Calculated properties

AuGaTe2 [P4/nmm]
functional: GGA-PBEsol
density of states within about 0.2 eV of the Fermi level: 0.419 states/eV per atom

yttrium orthoscandate (YScO₃) [P6₃/mmc], +1.6% axial strain in the [11̄00] direction
functional: HSE
calculated smallest direct gap: 4.891 eV

Ga2 La1 Lu1 O6 [I4̄2m]
functional: r²SCAN
remark: doubtful
hole mass (harmonic mean over directions): 1.045 m_e

Re1 S8 W3 [P6̄m2]
functional: PBE+D3(BJ)
formation energy: -0.82 eV per atom

Hf1 S1 Se1, isolated sheet
functional: HSE
calculated smallest direct gap: 2.388 eV

ordered HfPtS₀.₅Se₃.₅ [P3m1]
functional: optB86b-vdW
remark: doubtful: it includes the strain energy of another functional's geometry
formation energy: -0.90 eV per atom

Co1 Fe2 Ni1 [Cmmm]
functional: GGA-PBEsol
net magnetic moment: 1.84 μB per atom

In1 Sb1 Se2 Te1, isolated sheet
functional: r²SCAN
remark: doubtful
ionization potential: 5.83 eV

B2 In1 Sb3 [P3m1], pressurized to 1.5 GPa
functional: GGA-PBEsol
volume: 21.8 Å³ per atom

Ge1 Ni6 Si2 [P6̄], pressurized to 10 GPa
functional: GGA-PBEsol
remark: doubtful: the k-mesh, or the interpolation on it, may be too coarse
lattice constant a: 6.372 Å
lattice constant c: 2.684 Å
longest distance from Ni to its first shell of neighbours: 2.684 Å

Fe3 La1 Si2 [P6/mmm], spin-unpolarized
functional: LDA
remark: doubtful: it includes the strain energy of another functional's geometry
energy relative to the ferromagnetic start: 28.30 meV per Fe atom

epsilon-indium(II) selenide, +3% isotropic strain within the (0001) plane
functional: LDA
energy relative to the unstrained cell: 11.01 meV/atom
mean in-plane stress, positive in tension: 2.066 GPa

boron monophosphide (BP) [P6̄m2], +1% isotropic strain within the (0001) plane
functional: HSE06@PBE
calculated smallest direct gap: 1.282 eV
experiment: BP (F-43m): smallest direct gap = 4.25 eV (film, photo- and electroreflectance)

CaLaTi2O6 [Fm-3m], at 4.5 GPa
functional: GGA-PBE
lattice constant a: 7.789 Å
density: 5.212 g/cm³
mean distance to the nearest neighbour: 2.108 Å
shortest distance from O to its first shell of neighbours: 1.947 Å
longest distance from O to its first shell of neighbours: 1.947 Å
change in volume: -2.341 %

La3 O6 Sc1 [Cm]
functional: LDA
formation energy: -3.77 eV per atom

Mo2O3S3 [C2/m]
functional: GGA-PBE
remark: doubtful: it includes the strain energy of another functional's geometry
formation energy: -0.93 eV per atom

Cu3 Ni1 [Pmmm], -3.6% isotropic strain within the (001) plane
functional: MACE-MPA-0 (machine-learned potential)
energy relative to the unstrained cell: 25.96 meV/atom
mean in-plane stress, positive in tension: -10.17 GPa

Cd4SSe2Te [P3m1], P3m1 order with 10% unlike pairs
functional: PET-MAD-S 1.6 (machine-learned potential)
formation energy: -0.71 eV per atom

Mo1 N2 Zr1 [P6̄m2], pressurized to 2.5 GPa
functional: WC
density of states within about 0.2 eV of the Fermi level: 0.520 states/eV per atom
mean Fermi velocity: 2.728 10⁵ m/s

CoSnO3 [R-3]
functional: HSE
remark: not the ground state
largest spin moment on one atom: 2.722 μB

Mo1 S1 Se1 Te2 V1 [P3m1]
functional: LDA
density of states within about 0.4 eV of the Fermi level: 0.412 states/eV per atom
spin polarisation near the Fermi level: -15.39 %
largest spin moment on one atom: 0.529 μB

3R-WS2 [R3m], +1.6% uniaxial strain along [11-20]
functional: GFN1-xTB (tight binding)
energy relative to the unstrained cell: 2.539 meV/atom
uniaxial stress, positive in tension: 2.935 GPa

Ga3PAsSb [P3m1], on the lattice of In3PAsSb
functional: r²SCAN
lowest optical phonon at the zone centre (negative if imaginary): 54.68 cm⁻¹

Br4 Cl2 La1 Sc1 [Pm], -0.75% axial strain in the [001] direction
functional: SCAN
remark: doubtful: the cell may not be fully relaxed
hole mass (harmonic mean over directions): 2.224 m_e

Ag1 Bi1 [P4/mmm]
functional: PBE+D3
volume: 23.9 Å³ per atom

Zn2SeTe [R3m]
functional: HSE06@PBE
calculated band gap: 1.26 eV
experiment: ZnSe0.5Te0.5 (alloy, F-43m): band gap = 2.3 eV

face-centered cubic palladium
functional: EAM (force field)
volume: 14.7 Å³ per atom
experiment: volume = 14.75 Å³/atom (diffraction)

Co1 Mn1 [R3̄m]
functional: GGA-PBEsol
remark: doubtful
net magnetic moment: 0.00 μB per atom

Br6 Cu1 K2 Pb1 [Fm3̄m]
functional: r²SCAN
density: 4.237 g/cm³
mean distance to the nearest neighbour: 2.862 Å
lattice constant a: 10.91 Å
mean distance from the K site to its 12 nearest neighbours: 3.860 Å

ordered W₀.₇₅Mo₀.₂₅O₃ [P4]
functional: GGA-PBEsol
lattice constant a: 5.239 Å
lattice constant c: 7.882 Å
density: 6.443 g/cm³
mean distance to the nearest neighbour: 1.827 Å

B2 NiSi [Pm-3m]
functional: SevenNet-l3i5 (machine-learned potential)
remark: without LO-TO splitting
highest zone-center phonon frequency: 199 cm⁻¹
experiment: NiSi (Pnma): highest zone-centre phonon = 398 cm⁻¹ (film, Raman scattering at room temperature)

tellurium (Te) [Pm3̄m]
functional: SevenNet-0 (machine-learned potential)
bulk modulus: 49 GPa
experiment: Te (P3121): bulk modulus = 23 GPa (measurement temperature between 1 and 300 K)